First-principles data

optB86b-vdW predicts that IrPd3Si4 (Pm) has a volume of 14.8 Å³/atom.

GGA-PBE gives cubic double perovskite Cs₂AgInI₆ (remark: without LO-TO splitting) a top optical phonon of 115 cm-1.

LAK predicts that orthorhombic ordered Zr₀.₅Ti₀.₅O₂ (Cmmm, orthorhombic) has a calculated band gap of 2.67 eV. When Zr0.5Ti0.5O2 (alloy, Pbcn) is measured, the band gap is 3.65 eV (diffuse reflectance at room temperature).

SevenNet-l3i5 (machine-learned potential) predicts that tetragonal Ca₂FeNbO₆ (P4/mmm, tetragonal) has a lowest optical phonon at the zone centre (negative if imaginary) of -138.5 cm⁻¹.

PET-OMat-S (machine-learned potential) predicts that cubic Ru₃Rh (Pm3̄m, cubic) has an energy of formation of 0.08 eV/atom.

LAK predicts that rhombohedral ordered SnS₀.₅Se₀.₅ (R3̄m, rhombohedral) (R3̄m ordering, 12% unlike pairs) (remark: doubtful: it includes the strain energy of another functional's geometry) has an energy of formation of -0.29 eV/atom.

DFT-LDA predicts that orthorhombic CrO₃ (chromium trioxide) (Ama2, orthorhombic) (remark: doubtful: it includes the strain energy of another functional's geometry) has an energy of formation of -1.71 eV/atom. Experimentally, it has a formation enthalpy of -578 kJ/mol (298 K).

MACE-MPA-0 (machine-learned potential) predicts that trigonal PtNiAl₃ (P3m1, trigonal) (uniaxial strain ε = -0.8% along [11̄00]) has a volume of 15.1 Å³/atom.